DFT results

Nb₂CSTe (P3m1, No. 156), 2D form, 2 layers thick by r2SCAN+D3(BJ) -> ⟨dNN⟩ 2.407 Å, thickness excluding van der Waals radii 15.13 Å, avg. interlayer spacing 9.152 Å
Tl₂TeS₃ (Pnma, No. 62) by HSE06 -> calculated largest Eg near the Fermi energy 1.571 eV, calculated energy of the lowest unoccupied state relative to the highest occupied state 1.571 eV; vs measured: smallest direct gap = 1.61 eV (UV/Vis/NIR absorption)
L12 VIr₃, In_Ir, 1 out of 24 by HSE06 -> substitution energy 1.5 eV
MnPd₄ (I4/m, No. 87), (001)-oriented surface, slab thickness = 3.9 Å by HSE06 (remark: not the ground state) -> density of states within about 0.2 eV of the Fermi energy 0.338 states/eV per atom, spin polarization near EF -7.27 %, largest local spin magnetic moment μ_spin 4.503 μ_B
hexagonal Laves phase Be₂Re, (101̄0)-oriented surface, slab thickness = 7.5 Å by HSE06 (remark: doubtful: it includes the strain energy of another functional's geometry) -> surface energy σ 4.0 J m⁻²
BaZn₂Bi₂ (I4/mmm, No. 139), (100)-oriented surface, slab thickness = 10.0 Å by r2SCAN -> work function Φ 3.7 eV
Cs₂AuH₅ (I4mm, No. 107), (100)-oriented surface, slab thickness = 15.5 Å by r2SCAN -> electron affinity χ 1.6 eV
tetragonal YSi₂, Ag_Si, 1 out of 20 by BEEF-vdW -> density of states within about 0.4 eV of the Fermi energy 0.406 states/eV per atom
Ag2GaSnSe4 (I-4), Mn substituting for Ag (site 1 of 2), 1 in 10 by PBEsol -> density of states within about 0.4 eV of the Fermi energy 0.246 states/eV per atom, spin polarization near EF 17.12 %, total magnetization of the cell 3.04 μ_B, largest local spin magnetic moment μ_spin 3.675 μ_B
SiGe (C2, No. 5), v_Ge⁰ (site 3 of 3), 30 atoms per supercell by HSE06 -> calculated energy of the lowest unoccupied state relative to the highest occupied state 0.000 eV
GdCu, film with its surfaces parallel to the (110) planes, approx. thickness 12 Å, In instead of the outermost Cu by PBEsol -> net magnetization 3.6 Bohr magnetons per atom
AgBS₂ (C2/c, No. 15) by PBEsol+D3(BJ) -> harmonic mean of the directional hole effective masses 0.741 m₀
TiHf₂NbO₈ (Cmmm, No. 65), (100)-oriented surface, slab thickness = 10.1 Å by optB88-vdW -> work function Φ 5.2 eV
Hf₃N₄ (C2/m, No. 12), Lu_Hf (site 2 of 2), 1 out of 12 by LDA (remark: doubtful) -> total magnetization of the cell 0.001 μ_B, largest local spin magnetic moment μ_spin 0.000 μ_B
YCuBi₂ (P4/nmm, No. 129), (100)-oriented surface, slab thickness = 9.0 Å by LDA -> density of states within about 0.2 eV of the Fermi energy 0.456 states/eV per atom
AuCu₆In (P6̄m2, No. 187), v_Cu⁰ (site 2 of 2), 24 atoms per supercell by SCAN+rVV10 -> density of states within about 0.4 eV of the Fermi energy 0.278 states/eV per atom